Simulation summary

According to mBEEF, AgAlCuMn (space group F-43m, #216) has a net magnetic moment μ of 1.0 μB per atom.
At the HSE level, AgNb6Pd3 (space group Amm2, #38) shows an atomic volume of 17 Å³/atom.
According to r2SCAN+rVV10, CMo2PrSi2 (space group P4/mmm, #123) (under biaxial strain of -2.25% in the (001) plane) has a density of states within about 0.2 eV of the Fermi energy of 0.471 states/eV per atom, a total energy per atom referenced to zero strain of 24.41 meV atom⁻¹ and an average of the two in-plane principal stresses (tension taken as positive) of -11.13 GPa.
According to DFT-LDA, In3BiO7 (space group Cmcm) has a density of states within about 0.4 eV of the Fermi energy of 0.235 states/eV per atom.
At the SevenNet-l3i5 (machine-learned potential) level, CoPtSi2 (space group Pmc21, #26) shows a wavenumber of the lowest-lying optical phonon at the Brillouin zone centre (negative if imaginary) of 51.45 cm^-1.
According to r²SCAN, BiS3Sc2Y2 (space group Cmmm, #65) has a theoretical density of 5.433 g/cm^3, an average nearest-neighbor distance of 2.712 Å, a unit-cell parameter a of 7.885 Å, a b lattice parameter of 11.38 Å, a unit cell dimension c of 3.902 Å and a mean distance between the sulfur site and the 6 closest atoms of 2.746 Å.
At the HSEsol level, MnCo2Sn (space group Fm-3m) (+1% biaxial strain in the (111) plane) shows a calculated energy gap of 0.0 eV.
According to LDA (VWN), NbSi (space group Cmmm) has a calculated energy gap of 0.0 eV.
At the r²SCAN level, MnPd9Ta2 (space group I4/mmm, #139) (56% unlike-species pairs, I4/mmm ordering) shows a density of states within about 0.4 eV of the Fermi energy of 0.429 states/eV per atom, a degree of spin polarisation around EF of 6.64 %, a largest local magnetic moment (spin contribution) of 4.436 μB and an energy relative to the P4/mmm ordering of -6.834 meV atom⁻¹.
According to r²SCAN, HgS2Sn (space group R-3m, #166) (pressurized to 1.5 GPa) has an atomic volume of 22 Å³/atom.
According to GGA-PBEsol, Cd2O8Zr3 (space group C2/m, #12) (under biaxial strain of +1.5% in the (010) plane) has an effective mass of electrons of 0.47 m₀.
At the SevenNet-l3i5 (machine-learned potential) level, Ge4PbS2Te3 (space group Cm, #8) shows a G_Hill of 10.95 GPa, a Hill-averaged Young's modulus of 29.05 GPa, a νH of 0.326, a polycrystalline longitudinal sound velocity of 2.710 km/s, a polycrystalline transverse sound velocity of 1.377 km/s and an elastic Debye temperature θD of 152.8 K.
At the r2SCAN+rVV10 level, SnHfReS6 (space group P3m1) shows a net magnetic moment μ of 0.3 μB per atom.
According to DFT-LDA, CdSe3Sn2 (space group Immm, #71) has a calculated energy gap of 0.0 eV.
At the GGA-PBEsol level, BiInZr4 (space group Cmmm, #65) (under biaxial strain of +3% in the (100) plane) shows a calculated energy gap of 0.0 eV.
According to rev-vdW-DF2, Co2Ta (space group Fd-3m, #227) has a density of states within about 0.2 eV of the Fermi energy of 1.480 states/eV per atom, a degree of spin polarisation around EF of -8.54 % and a largest local magnetic moment (spin contribution) of 0.186 μB.
At the GGA-PBEsol level, a nanosheet of InSbSiTe4 (lattice parameters set to InSbGeTe4 values) shows an average nearest-neighbor distance of 2.901 Å, a thickness between the outermost atoms of 10.31 Å and a mean distance between the silicon site and the 6 closest atoms of 2.885 Å.
According to HSE, GaO6Y3 (space group Cmc21, #36) has a calculated energy gap of 5.5 eV. When GaO6Y3 (Cmc21) is measured, the band gap is 5.49 eV (powder, UV-visible absorption).
At the GLLB-SC level, Br2Cl4Ge3 (space group P-3m1, #164) (remark: doubtful) shows an orientationally averaged effective hole mass (harmonic average) of 1.398 m₀.
At the DFT-LDA level, BaSeSr3Te3 (space group Amm2, #38) (under biaxial strain of -2% in the (010) plane) shows a calculated direct gap Eg,dir of 1.516 eV.
According to HSE, Ni2AuIn2 (space group P3m1) has a calculated energy gap of 0.0 eV.
At the GGA-PBEsol level, CsCl-type uranium monobismuthide shows a bulk modulus B of 84 GPa.
According to r²SCAN, LaSc3As4Se4 (space group Pm) (+2.25% biaxial strain in the (010) plane, other dimensions held) has a total energy per atom referenced to zero strain of 10.14 meV atom⁻¹ and an average of the two in-plane principal stresses (tension taken as positive) of 3.207 GPa.
At the GW (G0W0 from HSE06) level, Al4BaPbSe4Te4 (space group C222, #21) shows an energy at which optical absorption first reaches 10 per micrometre of 3.388 eV, a reflectivity R(λ = 589 nm) of 21.51 %, a refractive index n (λ = 589 nm) of 2.730, an optical constant k at λ = 589 nm of 0.000, a refractive index n (λ = 193 nm) of 2.168 and an optical constant k at λ = 193 nm of 2.038.